According to vdW-DF-cx, Ga₅InLa₂Sc₄ (I4/mmm) (remark: doubtful: it includes the strain energy of another functional's geometry) has an alloy formation enthalpy from the P4/mmm parent compounds LaSc₂In₃ and LaSc₂Ga₃ of 13.28 meV per atom.

According to vdW-DF2, Nb₂Ta (P4/mmm) has a DOS near E_F (about ±0.4 eV) of 1.416 states/eV per atom.

According to r²SCAN+D3(BJ), IF (Cmcm) has a volume per atom of 28.9 A^3/atom.

According to DFT-PBEsol, ilmenite-type MgO₃Ti (uniaxial strain ∥ [11̄00]: -1.2%) has an energy difference ΔE with respect to the unstrained lattice of 1.169 meV per atom and a uniaxial stress (tension positive) of -3.062 GPa.

At the DFT-PBEsol level, C₅Ta₂W₃ (P6̄m2) shows a lowest zone-center optical phonon frequency (negative if imaginary) of 80.68 1/cm, a phonon-limited basal-plane resistivity at room temperature of 19.66 uOhm cm, a phonon resistivity ρ_ph parallel to c at room temperature of 103.4 uOhm cm, a λ_ep of 0.455 and an electron mean free path at room temperature of 4.842 nm.

According to DFT-PBEsol, Ta9Sn2Pb (C2/m) (-3.6% biaxial strain in the (100) plane, other dimensions held) has a lowest zone-center optical phonon frequency (negative if imaginary) of -28.46 1/cm.

At the DFT-PBEsol level, Ta2WSi6 (C222) shows a DOS near E_F (about ±0.2 eV) of 0.295 states/eV per atom, a shear modulus (VRH average) of 156.2 GPa, a Hill-averaged Young's modulus of 374.7 GPa, a ν_H of 0.200, a longitudinal acoustic velocity (polycrystalline average) of 6.640 km s⁻¹ and a v_t (polycrystal) of 4.068 km s⁻¹.

According to AM05, Ni₂Si₂Zr (I4/mmm) has an enthalpy of formation of -0.92 eV/atom.

At the HISS level, In₃Mg₂Ru (R3̄m) shows a C33 of 186.2 GPa, a C44 of 56.94 GPa, a max. Γ phonon freq. (computed cell) of 270.5 1/cm, a ν_H of 0.303, a longitudinal acoustic velocity (polycrystalline average) of 4.485 km s⁻¹ and a v_t (polycrystal) of 2.383 km s⁻¹.

According to DFT-PBEsol, Li5Zn4 (P-3m1) has a calculated E_gap of 0.00 eV.

At the DFT-r2SCAN level, Ba₂In₃Mg (Cm) (ε_biax = -1.5% in the (001) plane) shows a maximum first-shell Ba–neighbour separation r_max of 4.457 Å and a strain component in the direction normal to (001) of 0.908 %.

According to DFT-r2SCAN, Hf₂KLaO₆ (C2/m) has an average of the 5 shortest interatomic distances from the Hf site of 2.037 Å.

At the evGW0@PBEsol level, AuBS₂ (P2₁) (at the lattice parameters of AgBS₂) shows a calculated E_gap of 1.48 eV.

According to DFT-PBEsol, Cu₄YZn₂ (I4/mmm) (ε_biax = +0.75% in the (001) plane) has a volume per atom of 14.3 A^3/atom.

At the DFT (LDA) level, GaBP2 (P-4m2) (+0.8% uniaxial strain along [100]) shows a volume per atom of 15.4 A^3/atom.

According to DFT (LDA), CrH₂Ti₂ (I4/mmm) has a DOS near E_F (about ±0.2 eV) of 0.625 states/eV per atom.

At the rev-vdW-DF2 level, ReSTe (F4̄3m) shows a volume per atom of 21.8 A^3/atom. As measured, it has a volume of 21.11 Å³/atom (296 K, diffraction).

According to DFT (LDA), Al₃NiRhRu (P4mm) has a volume per atom of 12.5 A^3/atom.

At the DFT-HSE06 level, Cl₄HgNa₂ (Cmmm) shows a calculated E_gap of 3.60 eV.

At the r²SCAN+rVV10 level, Sn3GeS4 (Pm) shows an orientationally averaged effective hole mass (harmonic average) of 0.407 m0.

According to DFT-PBEsol, InS₂Sc (P6₃/mmc) (ε_biax = -1.5% in the (0001) plane) (remark: without LO-TO splitting) has a highest-frequency Γ mode without LO–TO splitting of 372 1/cm.

According to DFT-r2SCAN, Bi2Si2O7 (C2/m) (at 12 GPa) has a volume per atom of 11.9 A^3/atom.

At the DFT-HSE06 level, BeCu₂GeS₂Se₂ (C2) shows a volume per atom of 18.8 A^3/atom.

At the MACE-MPA-0 (machine-learned potential) level, MnPd₇ (Fm3̄m) (remark: not the ground state) shows a longitudinal acoustic velocity (polycrystalline average) of 4.455 km s⁻¹, a v_t (polycrystal) of 2.209 km s⁻¹ and a Debye temperature from elastic constants of 296.3 K.

According to r²SCAN+D3(BJ), HfS₃Se₃Ti₂ (P3m1) (remark: doubtful: the gap is so narrow that the bands may be crossed or inverted) has a calculated E_gap of 0.14 eV.

At the PBEsol+DMFT level, Sn2TiS3Se3 (P3m1) (at 2 GPa) shows a largest lasting magnetic moment of any d shell in the paramagnetic regime of 0.039 Bohr magnetons and a largest unscreened (instantaneous) d-shell local moment of 1.438 Bohr magnetons.

At the DFT-PBEsol level, Al₂In₄PSb₅ (P3m1) shows a volume per atom of 31.1 A^3/atom.

According to DFT-r2SCAN, GaIn₂N₃ (P3̄m1) (at p = 5 GPa) (remark: without LO-TO splitting) has a highest-frequency Γ mode without LO–TO splitting of 606 1/cm.

At the WC level, orthorhombic BMo (ε_biax = +2.4% in the (100) plane) shows a DOS near E_F (about ±0.2 eV) of 0.479 states/eV per atom and an average Fermi velocity of 5.672 10⁵ m/s.

At the PET-MAD-S 1.6 (machine-learned potential) level, Br₃Cl₃GeRbSc (P1) shows an enthalpy of formation of -1.79 eV/atom.

At the rVV10 level, CdHgO₂ (Pmmn) shows a DOS near E_F (about ±0.4 eV) of 0.343 states/eV per atom and a max. Γ phonon freq. (computed cell) of 346.7 1/cm.

At the DFT (LDA) level, rock-salt InSe (Fm3̄m) (uniaxial strain ∥ [001]: +3%, transverse dimensions constant) (remark: without LO-TO splitting) shows a highest-frequency Γ mode without LO–TO splitting of 109 1/cm. When unstrained InSe (gamma (layered), R3m) is measured, the highest zone-centre phonon is 227 cm⁻¹ (Raman).